1. CoIBr (space group Pna21, #33): r2SCAN largest atom-resolved magnetic moment 2.42 Bohr magnetons, magnetic polarization J 0.00 T, E(lowest non-FM order) − E(FM) -43 meV per magnetic atom
2. Sn3(PO4)Br3 (space group R3, #146): r2SCAN+rVV10 modulus of rigidity (G) 11 GPa, E 28 GPa
3. CeNiAl4 (space group Cmcm, #63): PBE formation energy per atom -0.53 eV atom⁻¹
4. VMoBr6 (space group P42/m, #84): a test of r2SCAN+U+rVV10's magnetic order (no splitting calculated) HSE06-calculated average altermagnetic (AM) splitting of opposite-spin bands 0.000 eV
5. TiFeCo2Al2 (space group P3m1, #156): PBE formation energy per atom -0.56 eV atom⁻¹
6. Li2RaZn2O4 (space group C2/m, #12): PBEsol cell volume per atom 12.2 Å^3/atom
7. rock salt terbium nitride: r2SCAN (remark: 4f moments left out) net magnetization 0.00 μB per atom; vs experiment: saturation moment per atom = 3.15 μB (0 K)
8. SrCo2Al9 (space group P6/mmm, #191): r2SCAN net magnetization 0.00 μB per atom
9. Ba2FeO4 (space group Cmce): r2SCAN+U theoretical density 6.18 g/cm3, energy relative to competing phases -39 meV atom⁻¹
10. VW2Os (space group P42/mmc, #131): r2SCAN cell volume per atom 15.0 Å^3/atom
11. SrCrF4 (space group I4/mcm, #140): r2SCAN+rVV10 theoretical density 4.13 g/cm3, energy relative to competing phases 25 meV atom⁻¹, cohesion energy 5.06 eV atom⁻¹; vs experiment: SrCrF4 (I-4c2): density = 4.11 g/cm³ (direct density measurement)
12. TlCrCl3 (space group I4/m, #87): PBE calculated E_g 0.81 eV
13. FeCrO4Br (space group Imm2, #44): r2SCAN+U+rVV10 net magnetization 0.00 μB per atom
14. Gd4Sb3 (space group I-43d, #220): r2SCAN compression modulus 67 GPa
15. lanthanum chromium triantimonide (space group Pbcm, #57): r2SCAN+rVV10 net magnetization 0.00 μB per atom; vs experiment: saturation moment per atom = 0.324 μB (single crystal, SQUID magnetization)
16. HoAuSb (space group F-43m, #216): r2SCAN theoretical density 10.50 g/cm3, energy relative to competing phases 186 meV atom⁻¹, DOS at the Fermi level 0.66 per eV per atom
17. CsAg2GaF6 (space group R3): HSE06 calculated E_g 3.67 eV
18. CaCo2Si2 (space group I4/mmm): r2SCAN compression modulus 120 GPa
19. GdPdPt2 (space group P4/mmm, #123): r2SCAN theoretical density 15.55 g/cm3, energy relative to competing phases -10 meV atom⁻¹, cohesion energy 5.84 eV atom⁻¹, DOS at the Fermi level 0.57 per eV per atom
20. LiSrBr3 (space group Pnma, #62): r2SCAN+rVV10 formation energy per atom -2.15 eV atom⁻¹
21. PrAuGe (space group P63mc): PBE theoretical density 9.71 g/cm3, energy relative to competing phases -104 meV atom⁻¹, DOS at the Fermi level 0.27 per eV per atom
22. TlCuCoS2 (space group Cc, #9): r2SCAN maximum altermagnetic spin splitting 0.36 eV, avg. altermagnetic splitting ΔE_avg 0.077 eV, energy by which the lowest altermagnetic ordering is favored over its best non-AM competitor 34.6 meV per magnetic atom
23. HgSnSe2 (space group R-3m, #166): r2SCAN+rVV10 compression modulus 27 GPa
24. potassium azide (space group C2/m, #12): HSE06 calculated E_g 5.57 eV